First-principles data

Cs3AuSe2 in R-3c, no spin
functional: DFT-PBE
crystal density: 4.53 g/cm³
E<sub>coh</sub>: 2.74 eV/atom

Si<sub>2</sub>CNF in Pca2<sub>1</sub>, no. 29
functional: r2SCAN+rVV10
magnetic moment per atom: 0.00 μB per atom

Hf<sub>5</sub>WOs<sub>4</sub> in P4/mmm, no. 123
functional: DFT-PBE
crystal density: 17.36 g/cm³
signed distance to the hull of all other phases (positive above): 57 meV per atom
E<sub>coh</sub>: 7.90 eV/atom
density of states at the Fermi energy: 0.38 per eV per atom

vaterite LuBO<sub>3</sub> in C2/c, no. 15
functional: DFT (r2SCAN)
calculated minimum direct band gap: 6.18 eV

CsSb in P212121
functional: r2SCAN+D3
atomic volume: 46.7 Å³/atom
experiment: volume 46.16 Å³/atom (diffraction)

MgS in P63mc
functional: r2SCANh
atomic volume: 22.6 Å³/atom
experiment: MgS (Fm-3m): volume 17.61 Å³/atom (diffraction)

(H3O)H2PO3 in P1
functional: r2SCAN+rVV10
crystal density: 1.76 g/cm³
signed distance to the hull of all other phases (positive above): 31 meV per atom
E<sub>coh</sub>: 3.95 eV/atom

Pb<sub>3</sub>BiO<sub>4</sub>F in P4mm, no. 99
functional: hybrid DFT (HSE06)
calculated minimum direct band gap: 3.30 eV

TlPbCr3Se6 in C2
functional: DFT (r2SCAN)
crystal density: 6.51 g/cm³
signed distance to the hull of all other phases (positive above): 49 meV per atom
E<sub>coh</sub>: 3.51 eV/atom

HoCr<sub>2</sub>B<sub>6</sub> in Immm, no. 71
functional: DFT-PBE
crystal density: 6.75 g/cm³
signed distance to the hull of all other phases (positive above): 21 meV per atom
density of states at the Fermi energy: 0.46 per eV per atom

LiTl<sub>2</sub>FeCl<sub>6</sub> in P4/mbm, no. 127
functional: r2SCAN+U+rVV10
atomic volume: 23.4 Å³/atom

Ag<sub>3</sub>VO<sub>4</sub> in P-43n, no. 218
functional: DFT (r2SCAN)
calculated bandgap: 1.06 eV